Computed values

## In2GaP3 in P3m1, +0.75% uniaxial strain along [0001]
DFT-LDA results
hole mass (harmonic mean over directions): 0.132 m_e

## ZrNbO4 in P-4m2
DFT-LDA results
density of states within about 0.2 eV of the Fermi level: 0.629 states/eV per atom

## V4Co7Ge6 in Im-3m
DFT (PBE) results
volume: 12.8 Å³ per atom

## zinc-blende AlP in F-43m
MACE-MPA-0+D3(BJ) (machine-learned potential) results
volume: 20.1 Å³ per atom

## hexagonal GaN
hybrid DFT (HSE06) results
calculated band gap: 3.24 eV
experimental value: band gap = 3.4 eV (wurtzite, at Γ)

## BN, 2D sheet, +3% biaxial strain in its plane
rev-vdW-DF2 results
energy relative to the unstrained cell: 49.67 meV/atom
mean in-plane stress, positive in tension: 9.235 N/m

## alpha-Si3N4
GFN1-xTB (tight binding) results
volume: 11.4 Å³ per atom
experimental value: volume = 10.49 Å³/atom (diffraction)

## PbZnO2 in P4mm, -1.2% uniaxial strain along [110]
rev-vdW-DF2 results
lattice constant a: 3.988 Å
lattice constant c: 4.117 Å
density: 7.725 g/cm³
mean distance to the nearest neighbour: 2.111 Å
shortest distance from O to its first shell of neighbours: 2.026 Å
longest distance from O to its first shell of neighbours: 2.026 Å

## Y2TaNbO8 in C2, +3% uniaxial strain along [010], other dimensions held
PW91 results
calculated smallest direct gap: 3.791 eV

## ordered Mg0.75Zn0.25F2 in Pmmm
DFT (PBEsol) results
formation energy: -3.25 eV per atom

## In3Al3N5P in P3m1, +0.8% biaxial strain in the (0001) plane
DFT (PBEsol) results
volume: 14.1 Å³ per atom

## Hf3Pt in P63/mmc
DFT (PBE) results
volume: 20.0 Å³ per atom

## FeCo2 in P-6m2, -2.4% biaxial strain in the (0001) plane
EAM (force field) results
energy relative to the unstrained cell: 14.77 meV/atom
mean in-plane stress, positive in tension: -9.534 GPa

## MgInAlO4 in Imma
DFT (r2SCAN) results
calculated band gap: 3.37 eV

## PbBi2SnO6 in R32, at 7.5 GPa
PET-OMAD-S (machine-learned potential) results
volume: 15.1 Å³ per atom

## Sc2GaAlO6 in Cm, -2% uniaxial strain along [010]
DFT (r2SCAN) results
volume: 10.8 Å³ per atom

## Li2TaNbO6 in R-3, +1% uniaxial strain along [11-20]
DFT (r2SCAN) results
remark: doubtful
mean electron effective mass: 0.63 electron masses

## Sn2Si5Ge7 in Imm2, Imm2 order with 48% unlike pairs
GFN1-xTB (tight binding) results
energy relative to the Imm2 order with 29% unlike pairs: -17.77 meV/atom

## hexagonal GaTe in P63/mmc
hybrid DFT (HSE06) results
calculated band gap: 0.72 eV
experimental value: GaTe (P63/mmc): smallest direct gap = 1.45 eV (film, optical transmission)

## In2GaAlN4 in Cm, +2.4% biaxial strain in the (001) plane
GFN1-xTB (tight binding) results
volume: 15.2 Å³ per atom

## GeInSbSe4 in I-4m2
DFT (PBE) results
remark: doubtful: it includes the strain energy of another functional's geometry
formation energy: -0.23 eV per atom

## Pr3CoGe2 in Pnma
DFT (PBE) results
volume: 24.9 Å³ per atom

## LaTaO4 in P2/c, +0.5% uniaxial strain along [001]
DFT (PBEsol) results
lowest optical phonon at the zone centre (negative if imaginary): 102.7 cm⁻¹

## Ge5SSe2Te2 in Cm
DFT (PBEsol) results
volume: 23.0 Å³ per atom